Computed values

Sr2YAgSe4 [P2/m]; DFT (LDA); formation energy: -1.60 eV/atom
In2TeS [R3m, rhombohedral]; DFT-PBEsol; volume: 25.7 Å³/atom
SrIn2P2 [R-3m]; PET-OMat-S (machine-learned potential); volume: 26.9 Å³/atom [experiment: SrIn2P2 (P63/mmc): volume 25.86 Å³/atom (90 K, diffraction)]
Mn2CoGa [F-43m], +1.2% biaxial strain in the (001) plane; DFT-HSE06; density of states within about 0.2 eV of the Fermi level: 0.302 states/eV per atom; spin polarisation near the Fermi level: -18.92 %; largest spin moment on one atom: 4.194 μB; energy relative to the unstrained cell: -7.005 meV/atom; mean in-plane stress, positive in tension: -0.775 GPa
TaSi [I4_1md, tetragonal]; DFT-HSE06; lowest optical phonon at the zone centre (negative if imaginary): 98.00 cm⁻¹
BAlAs2 [Pmm2, orthorhombic], -3% biaxial strain in the (001) plane; DFT-r2SCAN; volume: 17.3 Å³/atom
Ba2NiLi [R3m, rhombohedral]; TPSS (remark: doubtful: it includes the strain energy of another functional's geometry); formation energy: 0.12 eV/atom
MgHgSeTe [Cm, monoclinic]; HISS; electron effective mass: 0.11 m_e
LaAuCu2 [R3m, rhombohedral]; DFT-PBEsol; lowest optical phonon at the zone centre (negative if imaginary): 79.12 cm⁻¹
Cu4AlSn [F-43m, cubic]; PET-MAD-S 1.6 (machine-learned potential); formation energy: 0.01 eV/atom
FrInO2 [I-42d, tetragonal], +2% uniaxial strain along [100]; DFT-PBEsol; volume: 21.3 Å³/atom
LiBeSb [F-43m]; MS0; formation energy: -0.20 eV/atom
ZnCd2Te3 [Cmc21]; DFT-r2SCAN; electron effective mass: 0.10 m_e
ZrFe4Au [F-43m]; DFT-PBEsol; lowest optical phonon at the zone centre (negative if imaginary): 126.2 cm⁻¹
Al5As4Sb [I-4, tetragonal], -1.6% uniaxial strain along [001]; GFN1-xTB (tight binding); energy relative to the unstrained cell: 0.750 meV/atom; uniaxial stress, positive in tension: -0.654 GPa
baddeleyite-type NbNO [P21/c], +0.5% biaxial strain in the (010) plane; DSH; calculated smallest direct gap: 3.137 eV [experiment: NbNO (P21/c): band gap 2.1 eV (film)]
MgHg2ZnSe4 [P-42m, tetragonal]; DFT-PBEsol; calculated band gap: 0.25 eV
HfZrPd3Ag [Imm2, orthorhombic]; SevenNet-0 (machine-learned potential); transverse speed of sound in a polycrystal: 1.517 km/s; elastic Debye temperature: 196.4 K
zinc silicon phosphide (ZnSiP2) [Pna2_1, orthorhombic]; DFT-r2SCAN; density: 3.405 g/cm³; mean distance to the nearest neighbour: 2.273 Å; lattice constant a: 6.458 Å; lattice constant b: 7.568 Å; lattice constant c: 6.203 Å; mean distance from the P site to its 2 nearest neighbours: 2.255 Å [experiment: ZnSiP2 (I-42d): density 3.39 g/cm³ (X-ray)]
Cu3Au-type CrPt3; WC; density of states within about 0.2 eV of the Fermi level: 1.200 states/eV per atom; mean Fermi velocity: 3.189 10⁵ m/s; spin polarisation near the Fermi level: 56.22 %; largest spin moment on one atom: 2.554 μB [experiment: ordered moment 2.22 μB (for Cr, 300 K, ordered alloy)]
K2TlInCl8 [I-4, tetragonal], at 3 GPa; DFT-r2SCAN; change in volume: -12.68 %
Sc2AgGa3 [Pmm2, orthorhombic], at 4 GPa; DFT-r2SCAN; lowest optical phonon at the zone centre (negative if imaginary): 84.49 cm⁻¹
KSePS [Cc, monoclinic]; DFT-PBEsol; mean distance from the P site to its first shell of neighbours: 2.037 Å
NaLi3Sr2S4 [Cm]; DFT-r2SCAN; static dielectric constant: 9.2